## KTaO3 [#221], Se_O defect, 1 in 24
evGW@r2SCAN results
calculated largest eigenvalue gap in the neighborhood of the Fermi level: 3.415 eV
calculated energy separation between the highest filled and lowest empty states: 3.415 eV
lab value: undoped KTaO3 (perovskite, Pm-3m): band gap 3.6 eV

## Al6P5As [#21], Zn_Al defect (next to 1 As and 3 P), 1 in 24
LDA results
calculated largest eigenvalue gap in the neighborhood of the Fermi level: 1.355 eV
calculated energy separation between the highest filled and lowest empty states: 0.000 eV

## SrBi2HfO6 [R3], Sb substituting for Bi (site 2 of 2), 1 in 6
HSE06 results
calculated largest eigenvalue gap in the neighborhood of the Fermi level: 4.082 eV
calculated energy separation between the highest filled and lowest empty states: 4.082 eV

## PbCl2 [#225], Pb_i^0 defect, 24-atom cell
DSH results
calculated largest eigenvalue gap in the neighborhood of the Fermi level: 2.099 eV
calculated energy separation between the highest filled and lowest empty states: 1.893 eV
lab value: undoped PbCl2 (orthorhombic, Pnma): band gap 4.86 eV (5 K, from n=1 and n=2 excitons, assumed hydrogenic, exciton series)

## Pb2ZrTiO6 [#8]
optPBE-vdW results
calculated largest eigenvalue gap in the neighborhood of the Fermi level: 2.887 eV
calculated energy separation between the highest filled and lowest empty states: 2.887 eV

## B3N2As [I-4m2], neutral N interstitial, 30-atom cell
r²SCAN results
calculated largest eigenvalue gap in the neighborhood of the Fermi level: 0.888 eV
calculated energy separation between the highest filled and lowest empty states: 0.000 eV

## M-YTaO4 [C2/c], Sr substituting for Y, 1 in 4
HSE06 results
calculated largest eigenvalue gap in the neighborhood of the Fermi level: 5.166 eV
calculated energy separation between the highest filled and lowest empty states: 0.208 eV
net spin magnetization integrated over the cell: 1 μB
highest spin magnetic moment among all atomic sites: 0.349 μB
lab value: undoped YTaO4 (C2/c): optical gap 5.0 eV (single crystal, absorption edge from Tauc plots of polarized transmittance)

## K2AgSb [#63], Cd_Ag defect, 1 in 8
r2SCAN0 results
calculated largest eigenvalue gap in the neighborhood of the Fermi level: 1.175 eV
net spin magnetization integrated over the cell: 1 μB
highest spin magnetic moment among all atomic sites: 0.083 μB

## K2SCl6 [#225]
DD-RSH-CAM results
calculated largest eigenvalue gap in the neighborhood of the Fermi level: 4.010 eV
calculated energy separation between the highest filled and lowest empty states: 4.010 eV

## NbOI3 [#5], Br_I defect (site 3 of 3), 16.7% Br
GW (G0W0@r2SCAN) results
calculated largest eigenvalue gap in the neighborhood of the Fermi level: 2.201 eV
calculated energy separation between the highest filled and lowest empty states: 2.201 eV

## Hg3Zn3Se2Te4 [#25], Zn_Hg^0 defect (site 2 of 3), 24-atom cell
B3LYP results
calculated largest eigenvalue gap in the neighborhood of the Fermi level: 0.987 eV
calculated energy separation between the highest filled and lowest empty states: 0.987 eV

## CdZn4Te5 [Cm], In substituting for Cd, 1 in 5
HLE16 results
calculated largest eigenvalue gap in the neighborhood of the Fermi level: 1.607 eV
calculated energy separation between the highest filled and lowest empty states: 0.000 eV

## BaLaAgS3 [P21/m], neutral S vacancy (6-fold site), 24-atom cell
HSE06 results
calculated largest eigenvalue gap in the neighborhood of the Fermi level: 1.447 eV
calculated energy separation between the highest filled and lowest empty states: 1.447 eV

## GaAlTeS [P3m1]
HSE06+D3(BJ) results
calculated largest eigenvalue gap in the neighborhood of the Fermi level: 1.430 eV
calculated energy separation between the highest filled and lowest empty states: 1.430 eV

## ErAgW2O8 [#12], V_O^0 defect (site 1 of 5), 24-atom cell
r²SCAN results
remark: doubtful
calculated largest eigenvalue gap in the neighborhood of the Fermi level: 1.242 eV

## GaAl2As3 [P3m1]
AM05 results
calculated largest eigenvalue gap in the neighborhood of the Fermi level: 1.083 eV
calculated energy separation between the highest filled and lowest empty states: 1.083 eV

## scheelite-type ScVO4 [#88]
LDA results
calculated largest eigenvalue gap in the neighborhood of the Fermi level: 2.357 eV
calculated energy separation between the highest filled and lowest empty states: 2.357 eV
lab value: ScVO4 (I41/amd): optical gap 3.49 eV (77 K, lowest band of the luminescence excitation spectrum)

## Sr3Al2O6 [#139]
HSE06 results
calculated largest eigenvalue gap in the neighborhood of the Fermi level: 3.677 eV
calculated energy separation between the highest filled and lowest empty states: 3.677 eV
lab value: Sr3Al2O6 (Pa-3): band gap 6.3 eV

## keatite (SiO2), Se_Si defect (site 1 of 2), 1 in 12
PBEsol+U results
calculated largest eigenvalue gap in the neighborhood of the Fermi level: 4.229 eV
calculated energy separation between the highest filled and lowest empty states: 4.229 eV
lab value: undoped SiO2 (phase not stated): band gap 9.0 eV (300 K)

## Cu2ZnI4 [#111], Cd_Zn defect, 1 in 4
HSE06 results
calculated largest eigenvalue gap in the neighborhood of the Fermi level: 2.668 eV
calculated energy separation between the highest filled and lowest empty states: 2.668 eV
lab value: Cu2ZnI4 (I-42m): band gap 3.1 eV (film, optical absorption)

## Cd3ZnS2Te2 [#156], V_Cd^0 defect (site 3 of 3), 32-atom cell
BEEF-vdW results
calculated largest eigenvalue gap in the neighborhood of the Fermi level: 0.561 eV
calculated energy separation between the highest filled and lowest empty states: 0.000 eV

## CsLaTe2 [#166], V_Cs^0 defect, 28-atom cell
HSE06 results
remark: doubtful: the run may have ended in a false, metastable or unconverged electronic or spin state
calculated largest eigenvalue gap in the neighborhood of the Fermi level: 2.399 eV

## FeAsO4 [#5]
HSE06 results
calculated largest eigenvalue gap in the neighborhood of the Fermi level: 4.537 eV
calculated energy separation between the highest filled and lowest empty states: 4.537 eV
highest spin magnetic moment among all atomic sites: 4.010 μB
lab value: FeAsO4 (P21/c): ordered moment 4.01 μB (for Fe, 4.2 K, time-of-flight neutron powder diffraction)

## orthorhombic LaLuO3, P_O defect (4-fold site), 1 in 24
r²SCAN results
calculated largest eigenvalue gap in the neighborhood of the Fermi level: 2.825 eV
calculated energy separation between the highest filled and lowest empty states: 0.685 eV
lab value: undoped LaLuO3 (perovskite, Pnma): optical gap 5.6 eV

## Pb7S5SeTe [#8], Cu_i^0 defect, 42-atom cell
r²SCAN results
calculated largest eigenvalue gap in the neighborhood of the Fermi level: 0.752 eV
calculated energy separation between the highest filled and lowest empty states: 0.000 eV

## Ag3PtF7 [#8], Li_i^0 defect, 33-atom cell
r²SCAN results
calculated largest eigenvalue gap in the neighborhood of the Fermi level: 1.121 eV
calculated energy separation between the highest filled and lowest empty states: 0.000 eV

## Sr4Zr4O11 [#1]
DD-RSH-CAM results
calculated largest eigenvalue gap in the neighborhood of the Fermi level: 3.513 eV
calculated energy separation between the highest filled and lowest empty states: 1.696 eV

## Mg2ZnAs2 [#156]
mBEEF results
calculated largest eigenvalue gap in the neighborhood of the Fermi level: 0.870 eV
calculated energy separation between the highest filled and lowest empty states: 0.870 eV

## Zn6S2Se3Te [#8], V_Zn^0 defect (site 6 of 6), 36-atom cell
r²SCAN results
calculated largest eigenvalue gap in the neighborhood of the Fermi level: 1.938 eV
calculated energy separation between the highest filled and lowest empty states: 0.000 eV

## chalcopyrite CuInS2 [#122]
MS0 results
calculated largest eigenvalue gap in the neighborhood of the Fermi level: 0.312 eV
calculated energy separation between the highest filled and lowest empty states: 0.312 eV
lab value: band gap 1.53 eV (chalcopyrite, single crystal, 300 K, spectroscopic ellipsometry)

## WO3 [#113], Ir_W defect, 1 in 8
DD-RSH-CAM results
remark: doubtful
calculated largest eigenvalue gap in the neighborhood of the Fermi level: 2.002 eV
lab value: undoped WO3 (P21/c): band gap 2.7 eV

## RuFeTe4 [#10]
PBE0 results
calculated largest eigenvalue gap in the neighborhood of the Fermi level: 1.913 eV
calculated energy separation between the highest filled and lowest empty states: 1.913 eV